Calculated properties

Within OFR2, Ru₂AgSn₄ in R3̄m is found to have an electronic DOS in a window of about ±0.2 eV centered on the Fermi energy of 0.573 states/eV per atom.
Within PET-MAD-S 1.6 (machine-learned potential), ZrNi₂In₅ in I4/mmm (+1.5% isotropic strain within the (001) plane) is found to have a volume per atom of 19.0 Å3/atom.
Within MS-B86bl, Ti₂FeRuCo₂Al₂ in P4̄m2 is found to have a ΔEf of -0.70 eV/atom.
IrPtCu₂Al₂ in Fmm2 was studied in DFT-r2SCAN, where its ρ_calc equals 10.93 g/cm3, its average distance from each atom to its closest neighbor equals 2.452 Å, its a-axis length equals 5.197 Å, its b-axis lattice constant equals 9.179 Å, its unit cell dimension c equals 7.242 Å and its average of the 9 shortest interatomic distances from the Ir site equals 2.653 Å.
Experiment gives unstrained Al4SiC4 (hexagonal wurtzite-type Al4SiC4, P63mc) a smallest direct gap of 3.2 eV (phase modulated spectroscopic ellipsometry). Al₄SiC₄ in P6₃mc (-3% isotropic strain within the (0001) plane) was studied in MS2, where its theoretical minimum vertical band gap equals 1.988 eV.
Within PET-OMat-S (machine-learned potential), PuZn2 in Fd-3m is found to have a G_VRH of 26.76 GPa, a Hill Young's modulus EH of 69.38 GPa, an elastic stiffness coefficient c11 of 108.6 GPa, an elastic stiffness coefficient c12 of 30.78 GPa, an elastic stiffness coefficient c44 of 20.75 GPa and an isotropic Poisson ratio (VRH) of 0.296.
CaFe₂Si₂ in I4/mmm (under uniaxial strain of -3% in the [001] direction) was studied in SOGGA11, where its volume per atom equals 16.2 Å3/atom.
CaO₄ in P2/m was studied in r2SCAN+D3(BJ) (remark: doubtful: two programs disagree under rev-vdW-DF2), where its unit cell dimension c equals 6.050 Å.